DFT results

formula, symmetry, case, method, remark, computed bandgap [eV], measured
rhombohedral Ga4AlP3Sb2, R3m, same cell size and shape as Ga4AlAs3Sb2, HISS, -, 0.5, -
orthorhombic InAl2As3, Imm2, "biaxial ε_∥ = -3.6%, (001) plane", hybrid DFT (HSE06), -, 1.8, -
orthorhombic MgRuGa, Pmmm, "+2.4% equibiaxial strain in (100), other strain components zero", HISS, -, 0.0, -
LiNbO3-type LiTaO3, -, -, HSEsol, -, 5.3, band gap = 4.7 eV
trigonal HfMo3C2N2, P3m1, -, SCAN, -, 0.0, -
ScCuS2, P-421m, -, hybrid DFT (HSE06), -, 1.8, "ScCuS2 (P3m1): band gap = 2.05 eV (powder, diffuse reflection spectroscopy)"
hexagonal Ni2Sn3, P6_3/mmc, -, DFT (r2SCAN), -, 0.0, -
rhombohedral YInS2, R-3m, same cell size and shape as ScInS2, HSE03, -, 1.1, -
cubic TaTiWMo, F-43m, -, hybrid DFT (HSE06), -, 0.0, -
orthorhombic BeZnSeTe, Pmm2, +2.4% [001] uniaxial strain, DD-r2SCANH, "doubtful: the step to a band edge, which was taken from another method's bands, may not hold here", 2.6, -
trigonal CaAl2SiGeO8, P3, -, GW (G0W0 from r2SCAN), -, 7.4, -
Hf2SiN4, P-3m1, -, HISS, -, 0.6, -
rhombohedral Ba3Ga4O9, R-3m, -, DD-r2SCANH, -, 4.8, -
monoclinic Pt3Sn4, C2/m, -, hybrid DFT (HSE06), -, 0.0, -
hexagonal SrTe, P6_3/mmc, -, GW (G0W0 from r2SCAN), -, 3.3, SrTe (Fm-3m): smallest direct gap = 3.6 eV (optical spectroscopy)
MgSnSi2Sb4, I-4, -, HSE12s, -, 0.0, -
scheelite ScVO4, -, "biaxial ε_∥ = -2%, (110) plane", optB88-vdW, -, 2.1, "unstrained ScVO4 (I41/amd): optical gap = 3.49 eV (77 K, lowest band of the luminescence excitation spectrum)"
tetragonal Ba3Sn2S7, I4/mmm, -, vdW-DF-cx, -, 0.0, -
orthorhombic GaInN2, Pmn2_1, -, TASK, -, 1.2, "In0.5Ga0.5N (alloy, wurtzite, P63mc): band gap = 1.75 eV (film, 295 K, optical absorption)"
trigonal AlSbO4, P3_121, same cell size and shape as AlAsO4, hybrid DFT (HSE06), -, 4.6, -
orthorhombic TiNiSi, Pnma, same cell size and shape as TiPtSi, DFT-PBEsol, -, 0.0, -
rhombohedral In3Al2As3Sb2, R3m, "biaxial ε_∥ = +1.5%, (10-10) plane", hybrid DFT (HSE06), -, 0.0, -
trigonal Hf3ZrB2S2, P3m1, -, DFT (r2SCAN), -, 0.0, -
monoclinic In5P3AsSb, Cm, "biaxial ε_∥ = +2.25%, (001) plane", DFT (r2SCAN), -, 0.3, -